First-principles data

Calculations on orthorhombic Cs<sub>2</sub>AuRhO<sub>4</sub> (Amm2, #38) with r2SCAN yield a magnetization M of 0.00 Bohr magnetons per atom.

Calculations on trigonal Sn<sub>2</sub>Ge<sub>5</sub>Te<sub>2</sub>I<sub>10</sub> (P-3m1, #164) with r²SCAN+rVV10 yield a ΔH<sub>f</sub> of -0.30 eV per atom.

With r²SCAN+U, we obtain for triclinic CuCoMnF6 (P1) a ΔH<sub>f</sub> of -2.39 eV per atom.

Calculations on TiV2Sn (Fm-3m) with r2SCAN yield a magnetization M of 0.00 Bohr magnetons per atom.

Calculations on monoclinic LiSn (P2/m, #10) with r2SCAN yield a V/N of 20.6 Å³/atom. In the lab, it shows a volume of 20.53 Å³/atom (diffraction).

With r²SCAN+rVV10, we obtain for hexagonal vanadium triiodide (P6<sub>3</sub>/mcm, #193) a D<sub>calc</sub> of 5.08 g/cm³, an E<sub>compound</sub> − E<sub>competing</sub> phases of 20 meV atom⁻¹ and a cohesive energy of 3.01 eV per atom. In experiments on VI3 (phase not stated), the density is 5.21 g/cm³ (298 K).

Calculations on tetragonal CaY<sub>3</sub>ON<sub>3</sub> (P4/mmm, #123) with r2SCAN yield a D<sub>calc</sub> of 5.23 g/cm³, an E<sub>compound</sub> − E<sub>competing</sub> phases of 23 meV atom⁻¹ and a cohesive energy of 6.21 eV per atom.

With r2SCAN, we obtain for rhombohedral Sr<sub>4</sub>Hg<sub>3</sub>O<sub>7</sub> (R-3m, #166) a ΔH<sub>f</sub> of -2.01 eV per atom.

With r2SCAN, we obtain for rhombohedral KBeH<sub>3</sub> (R3m, #160) a ΔH<sub>f</sub> of -0.17 eV per atom.

Calculations on orthorhombic BaGaSb (Cmcm, #63) with PBE yield a magnetization M of 0.00 Bohr magnetons per atom.

Calculations on orthorhombic silver(III) oxide (Fdd2, #43) with PBE yield a bulk modulus B<sub>0</sub> of 71 GPa.

Calculations on LiBeBO3 (Cc) with r2SCAN yield a ΔH<sub>f</sub> of -2.68 eV per atom.

Calculations on clinopyroxene-type lithium metavanadate with HSE06 yield a calculated direct band gap of 4.74 eV. In experiments on LiVO3 (C2/c), the band gap is 3.1 eV (powder, 295 K, diffuse reflectance).

With r2SCAN, we obtain for tetragonal KBa<sub>2</sub>CuO<sub>2</sub>Cl<sub>3</sub> (P4/mmm, #123) a maximum local magnetic moment of 0.50 μ_B, a saturation magnetisation μ_0M_s of 0.00 T and a ferromagnetic stabilization energy relative to the lowest competing magnetic order of -83 meV per magnetic atom.

Calculations on CrSeCl (Pmmn) with r2SCAN yield a D<sub>calc</sub> of 4.08 g/cm³, an E<sub>compound</sub> − E<sub>competing</sub> phases of 22 meV atom⁻¹ and a cohesive energy of 3.58 eV per atom.

Calculations on tetragonal Ba<sub>2</sub>Pt<sub>4</sub>Si (I-4m2, #119) with r2SCAN yield a calculated E<sub>gap</sub> of 0.00 eV.

With r2SCAN, we obtain for Ba4Bi3 (I-43d) a magnetization M of 0.00 Bohr magnetons per atom.

With PBE, we obtain for rhombohedral Ba<sub>6</sub>EuTe<sub>7</sub> (R-3, #148) a maximum local magnetic moment of 6.89 μ_B, a saturation magnetisation μ_0M_s of 0.14 T and a ferromagnetic stabilization energy relative to the lowest competing magnetic order of 0.0 meV per magnetic atom.

Calculations on tetragonal Sr<sub>2</sub>NiSbO<sub>6</sub> (I4/m, #87) with r2SCAN yield a maximum local magnetic moment of 0.93 μ_B, a saturation magnetisation μ_0M_s of 0.10 T and a ferromagnetic stabilization energy relative to the lowest competing magnetic order of 2 meV per magnetic atom.

Calculations on orthorhombic calcium pentafluoroaluminate (C222<sub>1</sub>, #20) with r2SCAN yield a D<sub>calc</sub> of 3.09 g/cm³, an E<sub>compound</sub> − E<sub>competing</sub> phases of 34 meV atom⁻¹ and a cohesive energy of 5.43 eV per atom.

Calculations on orthorhombic silver bismuth tetraiodide (Imma, #74) with PBE yield a ΔH<sub>f</sub> of -0.38 eV per atom.

Calculations on anti-rutile dititanium nitride with the RPA on formation and cohesion (on PBE's orbitals) yield a RPA formation energy of -1.31 eV per atom and an E<sub>coh</sub> (RPA) of 5.86 eV per atom. In experiments on Ti2N (P42/mnm), the formation enthalpy is -397.4 kJ/mol (handbook value quoted as experimental).

Calculations on In2CrTe4 (I4/m) with r2SCAN yield a V/N of 35.0 Å³/atom.

With r2SCAN, we obtain for rhombohedral RuIrF<sub>6</sub> (R-3, #148) a magnetization M of 0.12 Bohr magnetons per atom.

With r²SCAN+U, we obtain for layered lithium cobalt oxide (element: Li) an energy above hull after full Li removal of 186 meV atom⁻¹.

With HSE06, we obtain for monoclinic Ra<sub>2</sub>AcSbO<sub>6</sub> (C2/m, #12) a magnetization M of 0.00 Bohr magnetons per atom.

With HSE06, we obtain for cubic PtSbAs (P2<sub>1</sub>3, #198) a calculated E<sub>gap</sub> of 0.35 eV.

Calculations on orthorhombic POCl<sub>3</sub> (Pnma, #62) with r²SCAN+D4 yield a V/N of 24.2 Å³/atom.

With r²SCAN+rVV10, we obtain for TaNbB2O8 (I-4m2) a ΔH<sub>f</sub> of -2.92 eV per atom.

Calculations on orthorhombic Na<sub>2</sub>FeO(PO<sub>4</sub>) (Pbcn, #60) with r2SCAN yield a maximum local magnetic moment of 3.62 μ_B, a saturation magnetisation μ_0M_s of 0.00 T and a ferromagnetic stabilization energy relative to the lowest competing magnetic order of -202.3 meV per magnetic atom.

With r²SCAN+D4, we obtain for AcBr3 (R-3) a V/N of 43.3 Å³/atom. When AcBr3 (P63/m) is measured, the volume is 33.06 Å³/atom (diffraction).

Calculations on Zr3AlC2 MAX phase (P63/mmc) with r2SCAN yield a magnetization M of 0.00 Bohr magnetons per atom.